Compound  Space group  Case  Functional  Remark  Result  measured
VRh3Ga2  P4/mmm, no. 123  -  DFT (r2SCAN)  -  density of states within about 0.2 eV of the Fermi level 0.465 states/eV per atom  -
NbSnO4  P213  -  hybrid DFT (HSE06)  -  density of states within about 0.4 eV of the Fermi level 0.148 states/eV per atom  -
W2SiGe  Pmmm, no. 47  -  PET-OMAD-S (machine-learned potential)  -  bulk modulus 214 GPa  -
Mg2Mn5STe6  R3m, no. 160  -  DFT (r2SCAN)  not the ground state; without LO-TO splitting  highest zone-center phonon frequency 362 cm⁻¹  -
Sr2AuP  R3m, no. 160  using the Ba2AuP cell parameters  evGW0@r²SCAN  -  calculated band gap 1.51 eV  -
GaAl3N4  I-42m, no. 121  -  PET-OMAD-S (machine-learned potential)  -  elastic constant C44 157.3 GPa; Poisson's ratio (Hill average) 0.258; Vickers hardness (empirical estimate) 16.68 GPa; longitudinal speed of sound in a polycrystal 9.196 km/s; transverse speed of sound in a polycrystal 5.253 km/s; elastic Debye temperature 788.3 K  -
W2IrCo  I4/mmm, no. 139  -  DFT (r2SCAN)  -  density 18.43 g/cm³; mean distance to the nearest neighbour 2.694 Å; lattice constant a 3.810 Å; lattice constant c 7.684 Å; mean distance from the Co site to its 12 nearest neighbours 2.702 Å  -
Be5Se2Te3  I-4m2  -  DFT (r2SCAN)  -  static dielectric constant 8.1  -
Sr2SiGeO6  P2_1, no. 4  -  MS0  -  mean electron effective mass 0.46 electron masses  -
Li3H2F  P-3m1, no. 164  -  vdW-DF-cx  without LO-TO splitting  highest zone-center phonon frequency 1104 cm⁻¹  -
Nb4CN  P-3m1, no. 164  -  r²SCAN+SOC  -  formation energy -0.78 eV per atom  -
argutite (GeO2)  -  shear strain of +1.8% between the [001] and [100] directions  AM05  -  energy relative to the unstrained cell 1.322 meV/atom; shear stress 2.407 GPa  -
Mn3Fe5  R32  -  SevenNet-l3i5 (machine-learned potential)  doubtful: it relaxed to a cell whose proportions differ from the given one's by over 8%  bulk modulus 145 GPa  -
Sr6SiGeO2  Imm2, no. 44  -  DFT (PBEsol)  -  volume 24.9 Å³ per atom  -
SrPd2Ga3  P6/mmm  -  DFT (PBEsol)  -  volume 18.2 Å³ per atom  -
AgGaSeTe  I212121  on the lattice of AgAlSeTe  hybrid DFT (HSE06)  -  calculated band gap 1.30 eV  -
Ti5Si  R32, no. 155  -  DFT (PBEsol)  -  lattice constant a 4.979 Å; lattice constant c 13.20 Å; density 4.701 g/cm³; mean distance to the nearest neighbour 2.705 Å  -
MgCd3Se4  P-43m, no. 215  -  MACE-MPA-0 (machine-learned potential)  -  formation energy -0.79 eV per atom  -
β-Ge3N4  P6_3/m, no. 176  -3% (10-10) biaxial strain, out-of-plane dimension fixed  evGW0@r²SCAN  -  calculated smallest direct gap 4.846 eV  -
MgCd3Zn2Se6  P3m1, no. 156  (11-20) in-plane biaxial strain of +2.4%  PET-OMat-S (machine-learned potential)  -  lowest optical phonon at the zone centre (negative if imaginary) 23.90 cm⁻¹  -
In3AlNSb3  Amm2  -  HSE12s  -  calculated band gap 0.00 eV  -
Mg4Cd2TeSe5  P1, no. 1  +2% [001] uniaxial strain  DFT (PBEsol)  -  longest distance from Mg to its first shell of neighbours 2.767 Å; mean transverse strain -0.704 %  -
CsNa2P  R-3m, no. 166  -  DFT (r2SCAN)  -  mean electron effective mass 0.18 electron masses  -
In3SbTe2  Immm, no. 71  under 1.5 GPa  DFT (PBEsol)  without LO-TO splitting  highest zone-center phonon frequency 137 cm⁻¹  -
YZnSi  I41md  on the lattice of LaZnSi  DFT (r2SCAN)  -  density of states within about 0.2 eV of the Fermi level 0.406 states/eV per atom; Drude plasma energy (mean over directions) 3.918 eV; Drude plasma energy (in the basal plane) 3.962 eV; Drude plasma energy (along c) 3.828 eV; resistivity times mean free path, ρλ (mean over directions) 18.67 10⁻¹⁶ Ω m²; resistivity times mean free path, ρλ (in the basal plane) 18.31 10⁻¹⁶ Ω m²  -
VAg2  P6/mmm, no. 191  -  DFT (r2SCAN)  not the ground state; doubtful  volume 15.9 Å³ per atom  -
PbGeSi6  R3m  -  PET-MAD-S 1.6 (machine-learned potential)  -  elastic constant C44 37.44 GPa; Poisson's ratio (Hill average) 0.263; longitudinal speed of sound in a polycrystal 5.566 km/s; transverse speed of sound in a polycrystal 3.158 km/s; elastic Debye temperature 369.6 K  -
GaAl2As3  Immm, no. 71  -  GFN1-xTB (tight binding)  -  bulk modulus 81 GPa  -
CdSnGeO2Br2  Cm, no. 8  -  hybrid DFT (HSE06)  -  calculated band gap 2.97 eV  -
H  Pa-3, no. 205  -  vdW-DF  without LO-TO splitting  highest zone-center phonon frequency 4294 cm⁻¹  H2 (P63/mmc): highest zone-centre phonon 4150 cm⁻¹ (coherent Raman spectroscopy of the Q1(0) vibron)
Ag2GaBTe3Se  P1, no. 1  -  PBEsol+D3  -  energy of mixing from Ag2GaBSe4 and Ag2GaBTe4 in the I-4 structure 1.559 meV/atom  -
VSe4  P4/mcc, no. 124  -  MACE-MPA-0 (machine-learned potential)  -  volume 21.8 Å³ per atom  -